Computed values

ordered Mg₀.₅Zn₀.₅O in Cmmm, -0.8% biaxial strain in the (001) plane
functional: DFT (r2SCAN)
remark: without LO-TO splitting
maximum zone-center phonon frequency (no LO-TO splitting): 604 cm^-1

InGa₄AlP₆ in Cm
functional: PET-OMat-S (machine-learned potential)
remark: without LO-TO splitting
maximum zone-center phonon frequency (no LO-TO splitting): 409 cm^-1

TiW₄ in R3̄m
functional: PET-OMat-S (machine-learned potential)
remark: without LO-TO splitting
maximum zone-center phonon frequency (no LO-TO splitting): 277 cm^-1

ordered MoS₀.₅Se₁.₅, 2D form
functional: DFT-PBE
remark: without LO-TO splitting
maximum zone-center phonon frequency (no LO-TO splitting): 401 cm^-1

half-Heusler LiInSn
functional: DFT-PBE
remark: without LO-TO splitting
maximum zone-center phonon frequency (no LO-TO splitting): 208 cm^-1

AlCu in P4/mmm, +2% biaxial strain in the (110) plane
functional: DFT-PBEsol
remark: without LO-TO splitting
maximum zone-center phonon frequency (no LO-TO splitting): 248 cm^-1

α-PbO2-type TiO₂, -1% uniaxial strain along [001]
functional: rigid-ion Morse (force field)
remark: without LO-TO splitting
maximum zone-center phonon frequency (no LO-TO splitting): 855 cm^-1
observed: unstrained TiO2 (rutile, P42/mnm): highest zone-centre phonon 826 cm⁻¹ (Raman)

LuYTa₂O₈ in C2
functional: SevenNet-l3i5+D3(BJ) (machine-learned potential)
remark: without LO-TO splitting
maximum zone-center phonon frequency (no LO-TO splitting): 804 cm^-1